DFT results

1. Ni3AuCu2Sn2 [Pm, No. 6], -2.4% biaxial strain in the (001) plane: revPBE density of electronic states g(E) within roughly 0.2 eV on either side of the Fermi level 0.520 states/eV per atom, energy relative to the unstrained structure 2.404 meV per atom, average in-plane normal stress (+ tensile, − compressive) -0.600 GPa
2. ZrNi3 [Pm-3m, No. 221]: AM05 minimum optical phonon frequency ω_min at the Γ point (imaginary modes negative) 160.4 cm⁻¹
3. Ta2O5 [Cmmm, No. 65], -0.8% uniaxial strain along [100]: DFT-r2SCAN hole effective mass mh* harmonically averaged over directions 2.125 m_e, energy relative to the unstrained structure 0.790 meV per atom, axial stress under uniaxial loading (tensile positive) -2.147 GPa
4. ZrN [P6_3/mmc, No. 194], -3% biaxial strain in the (0001) plane: PET-OMAD-S (machine-learned potential) energy relative to the unstrained structure 34.35 meV per atom, average in-plane normal stress (+ tensile, − compressive) -15.87 GPa
5. TaNbW2 [F-43m], at 12 GPa: DFT-PBEsol density of electronic states g(E) within roughly 0.2 eV on either side of the Fermi level 0.598 states/eV per atom, average Fermi velocity 7.757 10⁵ m/s
6. FeSi2 [P4/mmm, No. 123]: MACE-MPA-0 (machine-learned potential) heat of formation -0.39 eV/atom [measured: formation enthalpy = -0.269 eV/atom (tetragonal)]
7. Rb5AgSe3 [P-62m, No. 189]: r2SCAN0 calculated lowest direct bandgap 2.625 eV
8. Hf2ZrTiO8 [C222, No. 21], +3% biaxial strain in the (001) plane: DFT-PBEsol (remark: doubtful) CBM effective mass 0.94 m_e
9. Y2MoN2O2 [P-6m2], at 2.5 GPa: PBE+U (remark: doubtful) spin polarization near EF -33.79 %
10. WMoS2Te2 [P-6m2, No. 187], +0.5% uniaxial strain along [0001]: DFT (LDA) average volume per atom 20.2 A^3/atom
11. NaMn2InSe4 [I-42m]: r2SCAN+rVV10 magnetic moment 0.00 μB/atom
12. LuSi2NbO8 [I-4m2, No. 119]: DFT-r2SCAN CBM effective mass 2.20 m_e
13. Sn5Ge11 [Pm, No. 6], +1.6% biaxial strain in the (001) plane: DFT-r2SCAN energy relative to the unstrained structure 5.299 meV per atom, average in-plane normal stress (+ tensile, − compressive) 2.092 GPa
14. Li2PtC2 [P-3m1], +1% uniaxial strain along [11-20]: LAK energy relative to the unstrained structure 0.140 meV per atom, axial stress under uniaxial loading (tensile positive) 0.318 GPa
15. Al5AsSb4 [R3m, No. 160], -1% biaxial strain in the (0001) plane: DFT-PBEsol average volume per atom 27.6 A^3/atom
16. beta-Sn3N4 [P63/m], started as P63: DFT-PBEsol average volume per atom 16.6 A^3/atom
17. Ta2CoNiSi2 [R3m, No. 160], +3.38% shear strain between [11-20] and [1-100]: DFT-PBEsol average nearest-neighbor distance 2.392 Å, distance from tantalum to the closest atom in its first coordination shell 2.394 Å, largest Ta–ligand distance in the first coordination shell 2.444 Å
18. Cd3Cu4O7 [Imm2]: DFT-r2SCAN calculated energy gap 0.00 eV
19. Sc2Mo4Al3C3 [Cmcm, No. 63], +0.8% biaxial strain in the (001) plane: SevenNet-0 (machine-learned potential) average volume per atom 14.5 A^3/atom
20. Sn2S3Se [P2/m, No. 10]: r2SCAN+rVV10 (remark: doubtful: it includes the strain energy of another functional's geometry) heat of formation -0.55 eV/atom
21. tetragonal GeO2, -2% biaxial strain in the (001) plane: DFT-PBEsol cell length a 4.346 Å, cell length c 2.933 Å, mass density 6.271 g cm⁻³, average nearest-neighbor distance 1.877 Å, distance from oxygen to the closest atom in its first coordination shell 1.877 Å, largest O–ligand distance in the first coordination shell 1.893 Å [measured: unstrained GeO2 (P42/mnm): a = 4.396 Å (298 K, X-ray powder diffraction); unstrained GeO2 (tetragonal, P42/mnm): density = 6.239 g/cm³ (298 K)]
22. cubic perovskite BaFeO3, +1% biaxial strain in the (001) plane, other dimensions held: DFT-r2SCAN magnetic moment 0.80 μB/atom [measured: unstrained BaFeO3 (cubic perovskite, Pm-3m): saturation moment per atom = 0.7 μB (powder, in a saturating field, magnetisation)]
23. TaNb3P4 [C2/m, No. 12]: PET-OMat-S (machine-learned potential) minimum optical phonon frequency ω_min at the Γ point (imaginary modes negative) -87.94 cm⁻¹
24. TaNbAsP [Pc, No. 7], -1.6% biaxial strain in the (010) plane: MACE-MPA-0 (machine-learned potential) average volume per atom 16.1 A^3/atom
25. Ge2SiN4 [R3m], +4.5% biaxial strain in the (11-20) plane: DFT-PBEsol CBM effective mass 0.44 m_e
26. InSc2BN4 [P3m1, No. 156]: DFT-PBE hole effective mass mh* harmonically averaged over directions 0.616 m_e
27. BiSbSeTe2 [C2/m]: PET-OMAD-S+D3(BJ) (machine-learned potential) heat of formation -0.24 eV/atom
28. K2HF [P4/mmm], +1% biaxial strain in the (110) plane: DFT-PBEsol minimum optical phonon frequency ω_min at the Γ point (imaginary modes negative) 90.50 cm⁻¹, average ε∞ 2.393, polarization-averaged long-wavelength refractive index 1.547
29. tetragonal zircon BiVO4, -1.2% biaxial strain in the (001) plane: DFT-PBE cell length a 7.305 Å, cell length c 6.528 Å, mass density 6.176 g cm⁻³, average nearest-neighbor distance 1.836 Å, distance from bismuth to the closest atom in its first coordination shell 2.383 Å, largest Bi–ligand distance in the first coordination shell 2.537 Å [measured: unstrained BiVO4 (dreyerite, I41/amd): density = 6.25 g/cm³ (X-ray); unstrained BiVO4 (dreyerite, zircon type, I41/amd): a = 7.303 Å (single crystal, X-ray diffraction)]
30. Ti2CuNiAl8 [P4/mmm, No. 123]: DFT-r2SCAN magnetic moment 0.15 μB/atom
31. Nb [Im-3m, No. 229], at 3 GPa: DFT-PBEsol calculated energy gap 0.00 eV [measured: Nb (Im-3m) at ambient pressure: band gap = 0 eV (a metal, no gap)]
32. CrFeHgZn [P4mm, No. 99], at 8 GPa: DFT-PBE (remark: not the ground state) calculated energy gap 0.00 eV